Calculated properties

Within PBEsol, Li_{Pd} (site 1 of 2) in Pd4PtFe5 [P4/mmm, tetragonal] (25% Li-doped) is found to have a cell parameter a of 2.649 Å, a c-axis lattice parameter of 18.82 Å, an average of the 12 shortest interatomic distances from the doping site of 2.680 Å and a relative variation of the volume per atom of -0.365 %. Within PBEsol, Ni_{Cu} in FeCu2GeSe4 [Fmm2, orthorhombic] (1 of 8 replaced) is found to have a cell parameter a of 7.785 Å, a length of lattice vector b of 7.801 Å, a c-axis lattice parameter of 10.97 Å, an average of the 4 shortest interatomic distances from the doping site of 2.292 Å and a relative variation of the volume per atom of -0.725 %. Within r2SCAN, Mo2Ga2C [P63/mmc] is found to have a cell parameter a of 3.040 Å and a c-axis lattice parameter of 18.01 Å. When it is measured, a = 3.033, c = 18.081 Å. Within r2SCAN, W_{Sn} in stannite SnCdCu2Se4 [I-42m, tetragonal] (1 of 4 replaced) is found to have a cell parameter a of 5.840 Å, a c-axis lattice parameter of 11.38 Å, an average of the 4 shortest interatomic distances from the doping site of 2.436 Å and a relative variation of the volume per atom of -1.212 %. Within r2SCAN, Cr_{Fe} (next to 8 Fe) in Fe6Si [R-3m, rhombohedral] (1 of 24 replaced) (remark: doubtful) is found to have a cell parameter a of 4.023 Å, a c-axis lattice parameter of 17.22 Å, an average of the 8 shortest interatomic distances from the doping site of 2.479 Å and a relative variation of the volume per atom of 0.206 %. Within r2SCAN, Pd substituting for Ta in Zn3Ta2O8 [C2/c] (1 in 4) is found to have a cell parameter a of 8.835 Å, a length of lattice vector b of 8.368 Å, a c-axis lattice parameter of 9.493 Å, an average of the 6 shortest interatomic distances from the doping site of 1.980 Å and a relative variation of the volume per atom of -1.226 %. Within r²SCAN+D3(BJ), Bi2BaO4 [C2/m, monoclinic] is found to have a cell parameter a of 19.65 Å, a length of lattice vector b of 4.428 Å, a c-axis lattice parameter of 6.152 Å, a crystal density of 7.688 g/cm³, an average nearest-neighbour interatomic distance of 2.147 Å and a β (conventional cell) of 92.05 degrees. Within r2SCAN, Mg substituting for Ca (6-fold site) in Ca4PdO6 [R-3c] (1 in 16) is found to have a cell parameter a of 9.263 Å, a c-axis lattice parameter of 11.08 Å, an average of the 6 shortest interatomic distances from the doping site of 2.160 Å and a relative variation of the volume per atom of -1.302 %.